Simulation summary

rev-vdW-DF2 gives ZrTi3O8 (P-4m2) an average volume per atom of 12 Å^3/atom.
PET-OMAD-S (machine-learned potential) predicts that Ga6AlAs7 (R3m) has an average volume per atom of 23 Å^3/atom.
PET-OMAD-S (machine-learned potential) gives h-TiAl2 (-2.4% biaxial strain in the (001) plane) an average volume per atom of 15 Å^3/atom. Experiment gives unstrained TiAl2 (Cmmm) a volume of 16.09 Å³/atom (diffraction).
optB86b-vdW predicts that Pd2In (P63/mmc) (at 6 GPa) has an average volume per atom of 16 Å^3/atom.
vdW-DF-cx gives Pt3TeSSe4 (Cm) an average volume per atom of 21 Å^3/atom.
rigid-ion Morse (force field) predicts that SnGe2SiO8 (Cmmm) (-0.5% uniaxial strain along [100]) has an average volume per atom of 10 Å^3/atom.
DFT (LDA) gives SnTiN2 (R-3m) (at 5 GPa) an average volume per atom of 11 Å^3/atom.
PET-OMat-S (machine-learned potential) gives ZrTiSi2 (Pmmn) (at 4 GPa) an average volume per atom of 16 Å^3/atom.